First-principles data

Compound, Space group, System, Theory, Remark, Result, measured
Zn2BeSe2Te, P3m1, "biaxially strained by +2.25% in the (10-10) plane, cell otherwise fixed", r2SCAN, -, calculated electronic band gap 1.0 eV, -
Pd2Si5GeP4, P1, "-4.5% uniaxial strain along [010], other dimensions held", PBEsol0, -, calculated electronic band gap 1.2 eV, -
SnNi2Cu, P4/mmm, -, PBEsol, -, average volume per atom 13 Å³/atom, SnNi2Cu (Fm-3m): volume 13.05 Å³/atom (diffraction)
Al2BiLaO6, P-3m1, -, r2SCAN, -, calculated smallest direct gap 2.990 eV, -
Al3Ga5P8, Amm2, -3% [001] uniaxial strain, HSE06, -, longest center-to-vertex distance in the Ga coordination polyhedron 2.361 Å; mean strain normal to the load axis 0.955 %, -
HgCdTe2, P-4m2, -, PBEsol, -, incompressibility 42 GPa, -
C7H4Br2Se, P2_1/m, -, PBEsol+D3(BJ), doubtful, hole effective mass (harmonic mean over directions) 2.743 m_0, -
As2Ir2O7, Fd-3m, -, r2SCAN, -, reflectance at 589 nm 18.01 %; extinction coefficient κ (λ = 589 nm) 0.970; optical constant n at 193 nm 1.918, -
simple cubic As, -, -, HSE06+D3(BJ), doubtful, electronic density of states near the Fermi level (within about 0.4 eV) 0.208 states/eV per atom, -
Cu2CdGeTe4, I-42m, +1.2% biaxial strain in the (001) plane, B3LYP, -, calculated smallest direct gap 0.890 eV, -
Ir3Cu5Rh, Imm2, -, PBEsol, -, crystal density 14.45 g/cm3; nearest-neighbor distance averaged over all atoms 2.552 Å; a 3.730 Å; cell length b 7.785 Å; c 7.895 Å; mean Cu-site bond distance (CN = 12) 2.620 Å, -
Sb2S2Se, R-3m, -, PET-OMat-S+D3(BJ) (machine-learned potential), without LO-TO splitting, ω_max(Γ) 278 1/cm, -